Computed values

[r2SCAN] famatinite As4Ga3In, at 6 GPa (remark: without LO-TO splitting): top zone-centre optical mode = 296 cm-1
[r2SCAN] anhydrite (calcium sulfate), uniaxial [100] strain of -1.6% (remark: without LO-TO splitting): top zone-centre optical mode = 1157 cm-1 [experimental value: unstrained CaSO4 (Cmcm): highest zone-centre phonon = 1160 cm⁻¹ (Raman)]
[HSE06] InRhZr4 (P4/mmm) (remark: without LO-TO splitting): top zone-centre optical mode = 233 cm-1
[LDA] Cs2I6LiY (Fm-3m) (remark: without LO-TO splitting): top zone-centre optical mode = 228 cm-1
[GFN1-xTB (tight binding)] C3Ge8Sn (Pmm2) (remark: without LO-TO splitting): top zone-centre optical mode = 581 cm-1
[PBEsol] Cl6CsPbTl (P312), (11-20) in-plane biaxial strain of +2%, no out-of-plane cell relaxation (remark: without LO-TO splitting): top zone-centre optical mode = 231 cm-1
[r2SCAN] S2SeTeZn4 (I-4), biaxially strained by -1% in the (100) plane (remark: without LO-TO splitting): top zone-centre optical mode = 308 cm-1
[r2SCAN] Ga2HgS2Se2 (C2), [100], [010] shear strain component = +3% (remark: without LO-TO splitting): top zone-centre optical mode = 347 cm-1
[PET-OMat-S+D3(BJ) (machine-learned potential)] Au2N2C2SO (Pm), +2% biaxial strain in the (001) plane (remark: without LO-TO splitting): top zone-centre optical mode = 2229 cm-1
[r2SCAN] MoPd4 (I4/m), (001) in-plane biaxial strain of +3%, no out-of-plane cell relaxation (remark: without LO-TO splitting): top zone-centre optical mode = 188 cm-1
[MACE-MPA-0 (machine-learned potential)] CdY2Ag (P4/mmm), -1.2% biaxial strain in the (001) plane (remark: without LO-TO splitting): top zone-centre optical mode = 121 cm-1
[GFN1-xTB (tight binding)] AsB4P2Sb (Amm2) (remark: without LO-TO splitting): top zone-centre optical mode = 757 cm-1
[LDA] CGe3PbSi3 (Pmm2) (remark: without LO-TO splitting): top zone-centre optical mode = 755 cm-1
[PBEsol] Ca2InNi2 (Immm) (remark: without LO-TO splitting): top zone-centre optical mode = 205 cm-1
[PBEsol] As3In4N (Amm2), (001) in-plane biaxial strain of -2.25%, no out-of-plane cell relaxation (remark: without LO-TO splitting): top zone-centre optical mode = 459 cm-1
[LDA] Al2PbBr6 (R3) (remark: without LO-TO splitting): top zone-centre optical mode = 476 cm-1
[r2SCAN] Hg7S2Se3Te2 (R3m), with the lattice vectors of Cd7S2Se3Te2 (remark: without LO-TO splitting): top zone-centre optical mode = 259 cm-1
[r2SCAN] AuCaSb (P63mc), uniaxial [1-100] strain of -2.4% (remark: without LO-TO splitting): top zone-centre optical mode = 211 cm-1
[PBEsol] GeNb4Sc4Sn3 (I4mm) (remark: without LO-TO splitting): top zone-centre optical mode = 253 cm-1
[r2SCAN] Ba2InPO6 (Fm-3m), +0.75% biaxial strain in the (001) plane (remark: without LO-TO splitting): top zone-centre optical mode = 733 cm-1
[r²SCAN+D3(BJ)] Se4Te2TiZr2 (C2/m) (remark: without LO-TO splitting): top zone-centre optical mode = 269 cm-1
[r2SCAN] AlGa3PSb3 (Cm), (010) in-plane biaxial strain of +2%, no out-of-plane cell relaxation (remark: without LO-TO splitting): top zone-centre optical mode = 362 cm-1
[r2SCAN] Co2NiPdZr8 (P422) (remark: without LO-TO splitting): top zone-centre optical mode = 206 cm-1
[PBEsol] CuGeSr (P63/mmc), biaxially strained by +1.6% in the (11-20) plane (remark: without LO-TO splitting): top zone-centre optical mode = 227 cm-1
[r²SCAN+D3(BJ)] 3R-tantalum diselenide, [1-100], [11-20] shear strain component = +3% (remark: without LO-TO splitting): top zone-centre optical mode = 255 cm-1
[MACE-MPA-0 (machine-learned potential)] NbNiCu2 (P4mm), on the lattice of MoNiCu2 (remark: without LO-TO splitting): top zone-centre optical mode = 255 cm-1
[PET-OMat-S (machine-learned potential)] Cl3PSr3 (Pm-3m) (remark: without LO-TO splitting): top zone-centre optical mode = 217 cm-1
[PET-MAD-S 1.6 (machine-learned potential)] AlGaO2 (R-3m), uniaxial [1-100] strain of -1.2% (remark: without LO-TO splitting): top zone-centre optical mode = 784 cm-1
[PBEsol] CuNiSiSr (P-6m2) (remark: without LO-TO splitting): top zone-centre optical mode = 356 cm-1
[rigid-ion Morse (force field)] antifluorite lithium oxide, uniaxial [001] strain of +1.5% (remark: without LO-TO splitting): top zone-centre optical mode = 561 cm-1 [experimental value: unstrained Li2O (antifluorite, Fm-3m): highest zone-centre phonon = 520 cm⁻¹ (powder, Raman spectroscopy)]
[PET-OMat-S (machine-learned potential)] Co4Ga3Ge (P4/mmm), uniaxial [110] strain of -0.5% (remark: without LO-TO splitting): top zone-centre optical mode = 233 cm-1
[r2SCAN] CoIn2Sc3 (P4/mmm), biaxially strained by -2.4% in the (110) plane (remark: without LO-TO splitting): top zone-centre optical mode = 280 cm-1